{"formula": "cubic SnSrO₃", "xc": "DFT (LDA)", "Poisson's ratio (Hill average)": 0.256, "longitudinal speed of sound in a polycrystal [km/s]": 6.858, "transverse speed of sound in a polycrystal [km/s]": 3.930, "elastic Debye temperature [K]": 554.2}
{"formula": "zinc-blende AlP", "sg": "F-43m", "xc": "DFT-PBE", "Poisson's ratio (Hill average)": 0.261, "Vickers hardness (empirical estimate) [GPa]": 7.117, "longitudinal speed of sound in a polycrystal [km/s]": 7.945, "transverse speed of sound in a polycrystal [km/s]": 4.520, "elastic Debye temperature [K]": 543.4, "measured": "microindentation hardness = 5.5 GPa, Debye temperature = 687 K (300 K)"}
{"formula": "SnK₄O₄", "sg": "No. 215", "xc": "DFT-PBEsol", "Poisson's ratio (Hill average)": 0.456}
{"formula": "α-Sn", "sg": "No. 227", "xc": "DFT-PBE", "Poisson's ratio (Hill average)": 0.261, "Vickers hardness (empirical estimate) [GPa]": 3.069, "longitudinal speed of sound in a polycrystal [km/s]": 3.427, "transverse speed of sound in a polycrystal [km/s]": 1.950, "elastic Debye temperature [K]": 193.9, "measured": "Debye temperature = 210 K (gray); Sn (I41/amd): Poisson's ratio = 0.33 (293 K, annealed), Vickers hardness = 5 kgf/mm² (typical value), transverse speed of sound = 1.61 km/s; Sn (phase not stated): longitudinal speed of sound = 3.32 km/s (plate (bulk) velocity)"}
{"formula": "alpha-AuTi₃", "sg": "No. 221", "xc": "DFT-PBE", "Poisson's ratio (Hill average)": 0.395, "longitudinal speed of sound in a polycrystal [km/s]": 4.578, "transverse speed of sound in a polycrystal [km/s]": 1.911, "elastic Debye temperature [K]": 250.7}
{"formula": "diamond cubic Si", "sg": "Fd-3m", "xc": "revPBE", "Poisson's ratio (Hill average)": 0.209, "Vickers hardness (empirical estimate) [GPa]": 9.351, "longitudinal speed of sound in a polycrystal [km/s]": 8.662, "transverse speed of sound in a polycrystal [km/s]": 5.253, "elastic Debye temperature [K]": 628.6, "measured": "Poisson's ratio = 0.28 (298 K), Knoop hardness = 1100 kgf/mm² (298 K), longitudinal speed of sound = 9.04 km/s, transverse speed of sound = 5.4 km/s, Debye temperature = 647 K"}
{"formula": "In₃SrNaP₄", "sg": "No. 215", "xc": "DFT-PBE", "Poisson's ratio (Hill average)": 0.365, "longitudinal speed of sound in a polycrystal [km/s]": 4.051, "transverse speed of sound in a polycrystal [km/s]": 1.867, "elastic Debye temperature [K]": 205.5}
{"formula": "GeZrO3", "sg": "Pm-3m", "case": "on the lattice of SnZrO3", "xc": "DFT-PBEsol", "Poisson's ratio (Hill average)": 0.308, "longitudinal speed of sound in a polycrystal [km/s]": 6.888, "transverse speed of sound in a polycrystal [km/s]": 3.628, "elastic Debye temperature [K]": 501.2}
{"formula": "In₃Mg", "sg": "No. 221", "case": "at the lattice parameters of NaIn₃", "xc": "DFT-PBEsol", "Poisson's ratio (Hill average)": 0.405, "longitudinal speed of sound in a polycrystal [km/s]": 2.842, "transverse speed of sound in a polycrystal [km/s]": 1.138, "elastic Debye temperature [K]": 132.3}
{"formula": "α-CaF₂", "xc": "DFT-PBEsol", "Poisson's ratio (Hill average)": 0.292, "longitudinal speed of sound in a polycrystal [km/s]": 6.641, "transverse speed of sound in a polycrystal [km/s]": 3.597, "elastic Debye temperature [K]": 504.3, "measured": "Poisson's ratio = 0.28 (single crystal, typical value), longitudinal speed of sound = 6.68 km/s (fluorite), transverse speed of sound = 3.67 km/s (295.5 K, Hill average of single-crystal constants), Debye temperature = 514 K (single crystal, from elastic constants, low-temperature single-crystal elastic constants)"}
{"formula": "AuCu3-type Sn₃Y", "xc": "DFT-PBE", "Poisson's ratio (Hill average)": 0.370, "longitudinal speed of sound in a polycrystal [km/s]": 3.351, "transverse speed of sound in a polycrystal [km/s]": 1.520, "elastic Debye temperature [K]": 171.4, "measured": "Debye temperature = 210 K (calorimetric)"}
{"formula": "AlSb", "sg": "No. 216", "xc": "DFT (LDA)", "Poisson's ratio (Hill average)": 0.270, "Vickers hardness (empirical estimate) [GPa]": 4.609, "longitudinal speed of sound in a polycrystal [km/s]": 4.754, "transverse speed of sound in a polycrystal [km/s]": 2.669, "elastic Debye temperature [K]": 288.4, "measured": "Poisson's ratio = 0.268 (isotropic average of measured elastic constants), Knoop hardness = 4 GPa, longitudinal speed of sound = 4.91 km/s, transverse speed of sound = 2.84 km/s, Debye temperature = 292 K (zincblende, 300 K)"}